DFT results

RhCuAl2 [P4/mmm] / PBEsol / ΔH_f: -0.6 eV per atom
AlCu3In2O6 [No. 12] / PBE (remark: doubtful) / direction-averaged hole mass m_h (harmonic mean): 2.830 m0
Cr3O6Ti [No. 146], shear strain of +4.5% between the [1-100] and [0001] directions / PBE / total magnetic moment per atom: 0.2 Bohr magnetons per atom
CHf2N [No. 123], +3% (100) biaxial strain / PET-MAD-S 1.6 (machine-learned potential) / E_strained − E_unstrained: 30.94 meV atom⁻¹ / average in-plane stress (tensile positive): 13.22 GPa
CNa2SSr2 [No. 174] / SevenNet-l3i5+D3(BJ) (machine-learned potential) / ΔH_f: -0.4 eV per atom
CoCu [No. 129] / r2SCAN / mean density of states in a window of roughly ±0.2 eV centred on E_F: 0.562 states/eV per atom / average v_F: 5.039 10⁵ m/s / spin polarization P close to the Fermi level: -48.27 % / maximum atom-resolved spin moment: 1.848 μ_B
InGaZnO4 [R3m], +0.75% biaxial strain in the (0001) plane / HSE03 / calculated band gap E_g: 2.5 eV [experiment: unstrained InGaZnO4 (R-3m): band gap = 3.27 eV (powder, optical gap)]
CoFeP [No. 62] / PBE / mean atomic volume: 11 A^3/atom
CuFe6Sn4 [No. 166] / LDA / mean density of states in a window of roughly ±0.4 eV centred on E_F: 0.740 states/eV per atom / spin polarization P close to the Fermi level: -31.08 % / maximum atom-resolved spin moment: 2.010 μ_B
InN2Sc [No. 156] / GW (G₀W₀@PBE) / calculated band gap E_g: 2.1 eV
Ge3Ni4Si [No. 6], shear strain of +1.2% between the [001] and [010] directions / r2SCAN+rVV10 / mean density of states in a window of roughly ±0.2 eV centred on E_F: 0.266 states/eV per atom
GeSe4Sn [No. 164] / r2SCAN+rVV10 / calculated band gap E_g: 0.0 eV
AlGa2O6Sc [No. 148] / PBEsol (remark: without LO-TO splitting) / top zone-centre optical mode: 683 cm-1
AlAsInP [No. 160], -0.8% (11-20) biaxial strain / PBE / m_e*: 0.08 m0
Co3Fe2Ni3 [No. 47], uniaxial [100] strain of +2.4%, laterally clamped / PBE / mean nearest-neighbour (NN) spacing: 2.499 Å / shortest Fe–X distance (X in the first shell): 2.497 Å / maximum first-shell Fe–neighbour separation r_max: 2.538 Å
AlO3Y [No. 12] / PBE / direction-averaged hole mass m_h (harmonic mean): 2.268 m0
OTe2Y2 [No. 187] / HSEsol / calculated band gap E_g: 1.1 eV
N2NbTa [No. 44] / vdW-DF-cx / mean density of states in a window of roughly ±0.2 eV centred on E_F: 0.072 states/eV per atom
K4S4Sn [No. 215], -1.5% (001) biaxial strain / PET-MAD-S 1.6 (machine-learned potential) / E_strained − E_unstrained: 1.904 meV atom⁻¹ / average in-plane stress (tensile positive): -0.693 GPa
NbSi4W [No. 38] / PBEsol / mean density of states in a window of roughly ±0.2 eV centred on E_F: 0.576 states/eV per atom
Al6P5As [Pmm2] / PET-OMat-S (machine-learned potential) / ΔH_f: -0.6 eV per atom
GeMnO4 [No. 65], keeping the MnSnO4 lattice / LDA+U / total magnetic moment per atom: 0.5 Bohr magnetons per atom
GeIrNiSi [No. 6] / WC / calculated band gap E_g: 0.0 eV
AlNbC2 [R-3m] / MACE-MPA-0 (machine-learned potential) / B_0: 249 GPa
N6TiV2W3 [No. 44], uniaxial [001] strain of -3% / MACE-MPA-0 (machine-learned potential) / E_strained − E_unstrained: 13.75 meV atom⁻¹ / applied uniaxial stress (σ > 0 for tension): -15.90 GPa
rock salt BrLi [No. 225] / PBEsol / mean atomic volume: 20 A^3/atom [experiment: volume = 20.81 Å³/atom (diffraction)]
Na6Te2O8FCl [Fm-3m] / SevenNet-l3i5 (machine-learned potential) / B_0: 30 GPa
Li2O6TaV [No. 83] / PBE / ΔH_f: -2.4 eV per atom
Al2LiPd [No. 225] / WC / mean density of states in a window of roughly ±0.2 eV centred on E_F: 0.225 states/eV per atom / average v_F: 10.71 10⁵ m/s
lonsdaleite Ge, initially hexagonal diamond / PBE / total-energy difference E − E_P63/mmc: 6.21 meV atom⁻¹
Bi2O2Se [No. 139], uniaxial [001] strain of +1.5% / PBEsol / average transverse strain: -0.283 %
PbSSnTe [No. 160], +2.4% (0001) biaxial strain / PBEsol / mean atomic volume: 29 A^3/atom